DFT results

compound  symmetry  system  method  remark  result  expt.
Pb2TiZrO6  I4mm  -  GGA-PBEsol  without LO-TO splitting  maximum zone-center phonon frequency (no LO-TO splitting) 801 cm⁻¹  -
SiSn  P63mc  -  PET-MAD-S 1.6 (machine-learned potential)  -  heat of formation 0.17 eV per atom  -
Nb2AsP  Imm2  -  MACE-MPA-0 (machine-learned potential)  -  cell volume per atom 16.5 A^3/atom  -
tungsten(VI) oxide  Im-3  -  LAK  -  calculated energy band gap 0.95 eV  WO3 (P21/c): band gap 2.8 eV (approximate)
HfTaTi2Si4  Pmm2  -  PET-OMat-S (machine-learned potential)  -  lowest zone-center optical phonon frequency (negative if imaginary) 44.84 cm⁻¹  -
TiTaSi4  C2/m  +1% biaxial strain in the (001) plane  GGA-PBEsol  -  near-Fermi-level density of states (DOS, window half-width ≈ 0.4 eV) 0.415 states/eV per atom; ΔE vs. the undeformed cell 2.015 meV per atom; mean in-plane normal stress in the tension-positive convention 2.309 GPa  -
Ge2N2O  Cc  -  WC  -  cell volume per atom 13.4 A^3/atom  Ge2N2O (Cmc21): volume 13.68 Å³/atom (diffraction)
Ba3Ti2SnO9  P4/mmm  ε_biax = +2.4% in the (100) plane  GGA-PBE  -  calculated smallest valence-to-conduction band gap at the same k-point 1.919 eV  -